Calculated properties

CdF<sub>2</sub> (cadmium fluoride) (P-3m1) was studied in PBE+D3(BJ), where its calculated VBM–CBM gap equals 2.5 eV. In experiments on CdF2 (Fm-3m), the optical gap is 8.0 eV (reflection spectroscopy).
Ga<sub>3</sub>AsSb<sub>2</sub> (I-4m2) (+1.2% [001] uniaxial strain) was studied in PBEsol0, where its calculated VBM–CBM gap equals 1.3 eV.
HfWTi<sub>3</sub>C<sub>5</sub> (R3m) (-1.5% biaxial strain in (0001), no Poisson relaxation) was studied in DFT (PBE), where its mean distance to the closest neighbouring atom equals 2.169 Å, its shortest C–X distance (X in the first shell) equals 2.154 Å and its longest C–neighbour distance in the first coordination sphere equals 2.269 Å.
Within rigid-ion Morse (force field), Ba<sub>2</sub>ZrTiO<sub>6</sub> (Fm-3m) (+1% [110] uniaxial strain) is found to have an E<sub>strained</sub> − E<sub>unstrained</sub> of 0.992 meV per atom and a uniaxial stress σ (positive in tension) of 2.303 GPa.
HfZrO4 (P-4m2) was studied in DFT (PBE), where its average volume per atom equals 11 Å³ per atom.
Within PBE+D3(BJ), Ba3Ge2 (P43212) (remark: doubtful) is found to have a direction-averaged hole mass m<sub>h</sub> (harmonic mean) of 0.904 m_e.
Ca<sub>2</sub>TeSeO<sub>6</sub> (Pm) was studied in DFT (PBEsol) (remark: doubtful), where its direction-averaged hole mass m<sub>h</sub> (harmonic mean) equals 0.550 m_e.
InN (indium nitride) was studied in DFT (PBEsol), where its average volume per atom equals 15 Å³ per atom. In experiments on it, the volume is 15.39 Å³/atom (diffraction).
Within HSE03, a two-dimensional crystal of SnGeSb<sub>4</sub>Te<sub>8</sub> (+1% uniaxial strain along the shortest lattice vector) is found to have a calculated VBM–CBM gap of 0.7 eV.
Mg3CdF8 (C2/m) (on the lattice of Mg3ZnF8) was studied in HSE06 hybrid DFT, where its calculated VBM–CBM gap equals 7.7 eV.
CdZnO2 (P3m1) (-2% biaxial strain in the (0001) plane) was studied in DFT (PBEsol), where its strain perpendicular to the (0001) plane equals 1.892 %.
Ga<sub>7</sub>P<sub>3</sub>Sb<sub>4</sub> (R3m) was studied in BLYP+D3(BJ), where its ΔE<sub>f</sub> equals -0.2 eV/atom.